Computed values

DFT-PBEsol predicts that NaCl-type potassium iodide (at p = 4.5 GPa) has a mean atomic volume of 34.6 Å^3/atom. When KI (Fm-3m) at ambient pressure is measured, the volume is 43.78 Å³/atom (diffraction).
DFT-PBE gives thortveitite-type magnesium diarsenate (+1% [100] uniaxial strain) a mean atomic volume of 12.3 Å^3/atom. Measurements on unstrained Mg2As2O7 (C2/m) find a volume of 11.77 Å³/atom (diffraction).
DFT-r2SCAN gives CrFePtNi (space group Pmm2) (-0.75% biaxial strain in the (100) plane) a mean atomic volume of 12.7 Å^3/atom.
DFT (LDA) predicts that half-Heusler ErNiSb (space group F-43m) has a mean atomic volume of 19.8 Å^3/atom. Measurements on it find a volume of 20.55 Å³/atom (diffraction).
PET-OMat-S (machine-learned potential) predicts that tetragonal LaNaS₆Sn₂ (space group P4/mmm, No. 123) has a mean atomic volume of 25.3 Å^3/atom.
PET-MAD-S 1.6 (machine-learned potential) gives cubic gallium(III) antimonide (+1.5% [110] uniaxial strain) a mean atomic volume of 29.1 Å^3/atom.
DFT-PBE predicts that monoclinic HfMo₂S₈Sn (space group C2/m, No. 12) has a mean atomic volume of 21.8 Å^3/atom.
Stillinger-Weber (force field) predicts that orthorhombic HgSTeZn (space group Pmm2, No. 25) has a mean atomic volume of 26.4 Å^3/atom.
DFT-PBEsol predicts that RhCo (space group R-3m) has a mean atomic volume of 12.2 Å^3/atom.
DFT-r2SCAN gives trigonal GeSi₂ (space group P3̄m1, No. 164) a mean atomic volume of 20.9 Å^3/atom.
PET-OMat-S (machine-learned potential) predicts that tetragonal CeGa₂Pd₂ (space group P4/nmm, No. 129) has a mean atomic volume of 19.4 Å^3/atom.
PBE+D3(BJ) predicts that AlB7N8 (space group P-6m2) has a mean atomic volume of 9.9 Å^3/atom.
DFT-r2SCAN gives tetragonal Bi₂Th (space group P4/nmm, No. 129) (at p = 2 GPa) a mean atomic volume of 31.3 Å^3/atom. Experiment gives Bi2Th (P4/nmm) at ambient pressure a volume of 31.27 Å³/atom (diffraction).
PW91 predicts that rhombohedral ordered ZnS₀.₅Se₀.₅ (space group R3m, No. 160) (+1.2% [0001] uniaxial strain) has a mean atomic volume of 21.9 Å^3/atom.
PET-OMat-S (machine-learned potential) gives orthorhombic NbSi₄Ti₃ (space group Pmmm, No. 47) a mean atomic volume of 15.1 Å^3/atom.
DFT-PBE gives orthorhombic CIn₂Pt₁₀S (space group Pmmm, No. 47) a mean atomic volume of 15.8 Å^3/atom.
DFT-PBE predicts that PbZnTe2 (space group P-4m2) has a mean atomic volume of 38.5 Å^3/atom.
DFT-PBEsol gives 4H-zinc monosulfide (initial space group P63mc) a mean atomic volume of 19.2 Å^3/atom. When it is measured, the volume is 19.81 Å³/atom (4-layer polytype, diffraction).
PBE+D3(BJ) gives rhombohedral SbScSe₂Te (space group R3m, No. 160) a mean atomic volume of 26.2 Å^3/atom.
DFT-PBE predicts that rhombohedral Ga₂NP (space group R3m, No. 160) has a mean atomic volume of 16.2 Å^3/atom.
SevenNet-l3i5 (machine-learned potential) predicts that monoclinic GeO₁₂Si₄Sn (space group C2, No. 5) (under biaxial strain of -2.4% in the (001) plane) has a mean atomic volume of 13.6 Å^3/atom.
DFT-PBEsol predicts that orthorhombic AuPdTi₂ (space group Pmm2, No. 25) (-0.75% [001] uniaxial strain) has a mean atomic volume of 15.6 Å^3/atom.
DFT-PBE gives monoclinic ordered Ge₂.₅Si₀.₅N₄ (space group Pm, No. 6) (at p = 10 GPa) a mean atomic volume of 11.9 Å^3/atom.
PET-OMat-S (machine-learned potential) predicts that monoclinic Hf₃N₇Zr₄ (space group C2/m, No. 12) has a mean atomic volume of 11.9 Å^3/atom.
DFT-PBE gives monoclinic Ag₂Ni₃Sn₂ (space group C2/m, No. 12) a mean atomic volume of 17.6 Å^3/atom.
PET-MAD-S 1.6 (machine-learned potential) gives tetragonal AgHfTi (space group I4mm, No. 107) (under biaxial strain of -1% in the (100) plane) a mean atomic volume of 18.6 Å^3/atom.
DFT-r2SCAN gives Mg6BSi2 (space group P-62m) a mean atomic volume of 17.6 Å^3/atom.
PBE+D3(BJ) gives trigonal MoS₈WZr₂ (space group P3m1, No. 156) (at p = 3 GPa) a mean atomic volume of 18.3 Å^3/atom.
DFT-PBEsol predicts that trigonal Al₆N₅P (space group P3m1, No. 156) has a mean atomic volume of 11.7 Å^3/atom.
r²SCAN+D3(BJ) predicts that monoclinic BiKO₆Ti₂ (space group C2/m, No. 12) has a mean atomic volume of 16.1 Å^3/atom.
r²SCAN+D3(BJ) predicts that orthorhombic ordered Sc₀.₅In₀.₅N (space group Pmn2₁, No. 31) has a mean atomic volume of 14.8 Å^3/atom.
rev-vdW-DF2 gives TiSeTe (space group R3m) a mean atomic volume of 25.0 Å^3/atom.